First-principles data

According to PBEsol, fluorite-type copper dialuminide has an enthalpy of formation of -0.2 eV per atom. When CuAl2 (θ, I4/mcm) is measured, the formation enthalpy is -40.2 kJ/mol.
According to r2SCAN, Mg2GeS3 (P-3m1) has an enthalpy of formation of -1.1 eV per atom.
At the the Boltzmann equation for a metal (on r²SCAN's electron-phonon coupling, with PBEsol's spin-orbit correction) level, ScHfN$_2$ (P4/mmm) (spin-orbit: if heavy) shows an intrinsic (phonon-limited) resistivity ρ at room temperature of 10.21 μΩ-cm, a r2SCAN electron-phonon resistivity at room temperature in the lowest-resistivity direction, including any SOC correction of 9.68 μΩ-cm, a resistivity along the most resistive direction divided by that along the least resistive (r²SCAN, any spin-orbit correction included) of 1.09, a conduction-electron mean free path at room temperature calculated with r2SCAN plus any correction for spin-orbit interaction of 11.0 nm, a τ$_{Drude}$ (300 K, r2SCAN, SOC-corrected where applicable) of 10.3 fs and a 300 K resistivity of 8-nm-wide square nanowires from r2SCAN, corrected for spin-orbit interaction where applicable of 19.1 μΩ-cm.
According to r2SCAN, GaAlSe$_2$Br$_2$ (Pm) has an average volume per atom of 29 Å³ per atom.
According to r²SCAN+rVV10, CsInSb$_2$As$_2$ (C222$_1$) (temperature: 300) has a r2SCAN BTE lattice thermal conductivity along c at room temperature of 0.50 W m-1 K-1.
At the r2SCAN level, Cs$_8$Zn$_3$BeTi$_4$O$_{16}$ (Pm) shows a bulk elastic modulus of 35 GPa.
At the r2SCAN level, Li4CuZnSi2 (P-4m2) shows a mass density of 3.45 g/cm³, a ΔE vs. competing phases of 0 meV per atom, a cohesion energy of 2.93 eV per atom and a density of states at the Fermi level of 0.19 per eV per atom.
At the r²SCAN+rVV10 level, the (010) surface of diphosphorus trisulfide (Pnn2) shows an E$_{surf}$ of 0.1 J m-2.
According to HSE06, Ca$_3$Al$_2$Ge$_3$O$_{12}$ garnet has a calculated minimum vertical gap between the valence and conduction bands of 5.68 eV. As measured, it has an optical gap of 6.0 eV (garnet, approximate, absorption edge near 210 nm, diffuse reflectance).
According to HSE06, ZrTeSe2 (Pnma) (carriers: both) has a minimum vertical separation between the two lowest conduction bands near the CBM (HSE06, up to 5 eV) of 0.00 eV, a smallest eigenvalue of the HSE06 hole effective mass tensor of 0.24 m0, a HSE06-calculated hole mass m$_h$ along the highest-mass direction of 2.14 m0, an assured m*$_{DOS}$,h (HSE06) of 1.09 m0, a HSE06 hole complexity factor of 3.1 and an assured hole complexity factor calculated with the HSE06 hybrid functional of 3.1.
According to r2SCAN, the (110) surface of ErZrRuIr (F-43m) has an electron work function of 3.9 eV.
At the r2SCAN level, the (103) surface of TlPO3 (P-421c) shows an E$_{surf}$ of 0.2 J m-2.
At the r²SCAN+rVV10 level, AlSi$_2$Se$_6$ (I-42d) shows an average volume per atom of 25 Å³ per atom.
According to r2SCAN, V$_3$Cr$_3$Al$_2$ (Ia-3d) has a mass density of 5.51 g/cm³, a ΔE vs. competing phases of 113 meV per atom, a cohesion energy of 4.04 eV per atom and a density of states at the Fermi level of 0.78 per eV per atom.
According to r2SCAN, CaSn$_2$(OH)$_6$ (R-3) has a G of 7 GPa and a modulus of elasticity in tension of 19 GPa.
At the optB86b-vdW level, PS$_2$ (P-3m1) shows a magnetic moment per atom of 0.0 μB per atom.
According to r2SCAN, ZrCuSiAs-type LaMnAsO has an enthalpy of formation of -2.2 eV per atom.
At the r²SCAN+rVV10 level, CsRb$_2$VTe$_4$ (Cmc2$_1$) shows an average volume per atom of 43 Å³ per atom.
According to the Boltzmann equation for a metal (on r²SCAN's electron-phonon coupling, with PBEsol's spin-orbit correction), TaMo3 (P4/mmm) (spin-orbit: if heavy) has an intrinsic (phonon-limited) resistivity ρ at room temperature of 4.97 μΩ-cm, a r2SCAN electron-phonon resistivity at room temperature in the lowest-resistivity direction, including any SOC correction of 4.87 μΩ-cm, a resistivity along the most resistive direction divided by that along the least resistive (r²SCAN, any spin-orbit correction included) of 1.03, a conduction-electron mean free path at room temperature calculated with r2SCAN plus any correction for spin-orbit interaction of 18.3 nm, a τ$_{Drude}$ (300 K, r2SCAN, SOC-corrected where applicable) of 18.8 fs and a 300 K resistivity of 8-nm-wide square nanowires from r2SCAN, corrected for spin-orbit interaction where applicable of 15.8 μΩ-cm.
According to r2SCAN, Sr$_2$La$_2$CdZnTl$_2$ (P-4m2) has an average volume per atom of 31 Å³ per atom.
At the r2SCAN level, Li2YScGe2 (P-4m2) shows a mass density of 3.64 g/cm³, a ΔE vs. competing phases of 142 meV per atom and a cohesion energy of 3.82 eV per atom.
At the r²SCAN+rVV10, from the optical spectrum level, In3Se (R-3m) shows a Drude plasma frequency of 5.85 eV.
According to r2SCAN, BaAl2Ge2 (I4/mmm) has a logarithmic average phonon frequency ω$_{log}$ in r2SCAN of 12.7 meV and an electron–phonon coupling constant times mean square phonon energy in r2SCAN of 123 meV².
According to revTPSS, W2CuGa2Al3 (P-4m2) has a mass density of 9.50 g/cm³ and a density of states at the Fermi level of 0.13 per eV per atom.
According to r²SCAN+rVV10, orthorhombic tin selenide (Pnma) has an average volume per atom of 27 Å³ per atom. When SnSe (Fm-3m) is measured, the volume is 27.27 Å³/atom (diffraction).
At the harmonic phonons in HSE06+D3 (as a correction to r²SCAN+rVV10's) level, SnSiF6 (R-3m) shows a lowest zone-center optical phonon frequency (HSE06, imaginary shown as negative) of -76 cm^-1, an ω$_{max}$(Γ) (HSE06, no LO-TO splitting) of 718 cm^-1, a wavenumber of the softest cell-doubling phonon with the HSE06 hybrid functional (negative when imaginary) of -76 cm^-1, a wavenumber of the largest imaginary mode at the HSE06 level (written as negative, 0 if absent) of -76 cm^-1 and an upper limit of the phonon spectrum calculated with HSE06 of 833 cm^-1.
According to r2SCAN, In9O8 (Fm-3m) has an a* − b* of 17.
According to r2SCAN, Cs$_2$AgIn$_3$Te$_6$ (C2/c) has an enthalpy of formation of -0.8 eV per atom.
At the r²SCAN+U level, Mg$_2$TiTaO$_6$ (P1) shows an enthalpy of formation of -3.1 eV per atom.
At the r²SCAN+rVV10 level, ZnN$_2$O$_2$F$_4$ (Pmmn) shows a mass density of 3.20 g/cm³, a ΔE vs. competing phases of 2 meV per atom and a cohesion energy of 3.49 eV per atom.
At the r2SCAN level, the (211) surface of BaAgTiTaO$_6$ (F-43m) shows an E$_{surf}$ of 0.9 J m-2.
According to Boltzmann equation in PET-MAD, on a structure that the potential relaxed and DFT didn't, Cd$_4$SbPI$_2$ (Pc) (temperature: 300) has an average fractional linewidth Γ/ω at room temperature from the phonon BTE with an ML potential of 18.40 %.